crystal & symmetry & system & theory & E$_{vac}$ − E$_{F}$ [eV] & lab value \\
\hline
HfNi$_{4}$As$_{2}$ (001) surface & P4$_{2}$/mnm & 3.8-Å-thick slab & r2SCAN+rVV10 & 4.69 & - \\
TiSnSe$_{4}$ & P2/m & 2D form, 4-layer slab & LDA & 5.95 & - \\
HfTaB2 & P4/mmm & (110) surface, 9.3 Å film & LDA & 5.04 & - \\
rock-salt titanium nitride (001) surface & Fm$\bar{3}$m & 8.4-Å-thick slab & r2SCAN & 2.66 & TiN (Fm-3m): work function = 3.74 eV (approximate value) \\
dhcp cobalt (10$\bar{1}$0) surface & - & 8.6-Å-thick slab & PBE & 4.79 & Co (hcp, P63/mmc): work function = 5 eV \\
W$_{2}$MoGe$_{2}$Si$_{4}$ (100) surface & Fmm2 & 9.2-Å-thick slab & r2SCAN & 4.30 & - \\
B2 nickel monoaluminide (110) surface & - & 10.2-Å-thick slab & LDA & 4.87 & work function = 4.81 eV (CsCl structure (B2), (110) face, photoemission low-energy cutoff) \\
zirconium nitride (10$\bar{1}$0) surface & P6$_{3}$/mmc & 11.0-Å-thick slab & r2SCAN & 3.61 & ZrN (Fm-3m): work function = 3.9 eV \\
HfZr$_{2}$CN$_{2}$ (110) surface & I4mm & 9.2-Å-thick slab & LDA & 2.71 & - \\
β-MoNi$_{4}$ (110) surface & - & 8.1-Å-thick slab & PBEsol & 4.66 & - \\
CoNiSi$_{2}$ (010) surface & Pmn2$_{1}$ & 10.3-Å-thick slab & WC & 4.83 & - \\
epsilon-dititanium nitride (001) surface & - & 4.6-Å-thick slab & PBE & 3.47 & - \\
Ag$_{3}$Al$_{4}$ (100) surface & C2/m & 11.4-Å-thick slab & PBEsol & 4.17 & - \\
Mg$_{2}$Sc (10$\bar{1}$0) surface & P6$_{3}$/mmc & 5.5-Å-thick slab & r2SCAN & 3.53 & - \\
C40 tantalum digermanide (0001) surface & - & 13.6-Å-thick slab & rSCAN & 4.52 & - \\
SnPtSe$_{4}$ & - & Bi dopant on a Sn site in a sheet, doped with 16.7% bismuth & PBEsol & 5.26 & - \\